Computed values

When Sr2ZrTiO6 [No. 225] ((111)-plane biaxial strain: -1%) is calculated with rigid-ion Morse (force field), the mean atomic volume is 13 Å3/atom.

When SrLaInO4 [I4mm] is calculated with RPBE, the mean atomic volume is 16 Å3/atom.

When Ga3AsSb2 [P3m1] (+2.4% uniaxial strain along [1-100]) is calculated with DFT-PBEsol, the mean atomic volume is 27 Å3/atom.

We ran SevenNet-l3i5 (machine-learned potential) on K5AgSe3 [No. 189] and found that its mean atomic volume is 37 Å3/atom.

We ran SevenNet-l3i5 (machine-learned potential) on La2MnSiO6 [No. 2] (remark: not the ground state) and found that its mean atomic volume is 12 Å3/atom.

When Bi2Sb2STe5 [No. 12] is calculated with MACE-MPA-0+D3(BJ) (machine-learned potential), the mean atomic volume is 32 Å3/atom.

When HoCrB4 [No. 55] is calculated with DFT-PBE, the mean atomic volume is 10 Å3/atom.

When BaCaTi2O6 [No. 123] (uniaxially strained by +1.5% along [100]) is calculated with DFT-PBEsol, the mean atomic volume is 12 Å3/atom.

We ran DFT-r2SCAN on MoV3O8 [No. 8] (6 GPa) and found that its mean atomic volume is 11 Å3/atom.

When HoMnAl4 [No. 63] is calculated with DFT-PBE, the mean atomic volume is 18 Å3/atom.

We ran DFT-PBEsol on C15 GdPt2 and found that its mean atomic volume is 18 Å3/atom. As measured, it has a volume of 18.54 Å³/atom (diffraction).

We ran PET-OMat-S (machine-learned potential) on InBN2 [R3m] and found that its mean atomic volume is 11 Å3/atom.

When alpha-Sr2CrO4 [No. 139] is calculated with DFT-PBE, the mean atomic volume is 13 Å3/atom. Experiment gives Sr2CrO4 (Pna21) a volume of 14.80 Å³/atom (diffraction).

We ran PET-OMat-S (machine-learned potential) on NbMoN2 [No. 164] and found that its mean atomic volume is 11 Å3/atom.

We ran PET-OMat-S (machine-learned potential) on Ti2TaNbW4 [No. 10] (uniaxially strained by +1.5% along [100]) and found that its mean atomic volume is 17 Å3/atom.

We ran DFT-PBE on Mo4Cr4CN7 [P3m1] (+2% biaxial strain in the (0001) plane) (remark: doubtful) and found that its mean atomic volume is 9 Å3/atom.

When half-Heusler NbFeSb is calculated with PET-OMat-S (machine-learned potential), the mean atomic volume is 18 Å3/atom.

We ran DFT-PBEsol on Pd4GeSi [No. 187] and found that its mean atomic volume is 14 Å3/atom.

When wurtzite GaSb ((10-10)-plane biaxial strain: -1%) is calculated with DFT-PBEsol, the mean atomic volume is 28 Å3/atom.

When wurtzite CdSe [P63mc] is calculated with DFT-r2SCAN, the mean atomic volume is 29 Å3/atom. As measured, it has a volume of 28.05 Å³/atom (diffraction).

When PbAl2ZrO6 [P4/mmm] is calculated with DFT-PBEsol, the mean atomic volume is 10 Å3/atom.

We ran rigid-ion Morse (force field) on monoclinic ZrO2 [No. 14] ((001)-plane biaxial strain: +0.75%) and found that its mean atomic volume is 12 Å3/atom. In experiments on unstrained ZrO2 (P21/c), the volume is 11.70 Å³/atom (diffraction).

When T2-phase NaNbO3 is calculated with DFT-r2SCAN, the mean atomic volume is 12 Å3/atom. When NaNbO3 (Pbcm) is measured, the volume is 11.92 Å³/atom (diffraction).

When Co2PtNiSi4 [Pm] (-0.5% biaxial strain in the (001) plane) is calculated with DFT-PBEsol, the mean atomic volume is 12 Å3/atom.

When SnGe [No. 186] is calculated with rSCAN, the mean atomic volume is 29 Å3/atom.

We ran DFT-PBE on TiSiC2 [No. 186] and found that its mean atomic volume is 12 Å3/atom.

We ran DFT (LDA) on Pb3SnO4 [P4mm] and found that its mean atomic volume is 18 Å3/atom.

We ran PET-MAD-S 1.6 (machine-learned potential) on HfNb3N4 [No. 166] (8 GPa) and found that its mean atomic volume is 11 Å3/atom.

When Ba3ZrTi2O9 [No. 164] is calculated with DFT-PBEsol, the mean atomic volume is 13 Å3/atom.

We ran PET-OMat-S (machine-learned potential) on spinel FeCr2S4 (2.5 GPa) and found that its mean atomic volume is 17 Å3/atom. Experimentally, FeCr2S4 (Fd-3m) at ambient pressure has a volume of 17.83 Å³/atom (diffraction).

We ran DFT-r2SCAN on Ga4N3Sb [No. 156] and found that its mean atomic volume is 16 Å3/atom.

When MgZn3O4 [No. 156] ((10-10)-plane biaxial strain: -1%) is calculated with DFT-PBEsol, the mean atomic volume is 12 Å3/atom.